ScFe2Si2 (Pbcm): theory against experiment

Volume
- expt.: 13.44 Å³/atom (diffraction)
- calculated, DFT (PBE): 13.16 Å³/atom
- calculated, r2SCAN meta-GGA: 13.16 Å³/atom
- calculated, DFT (PBEsol): 12.72 Å³/atom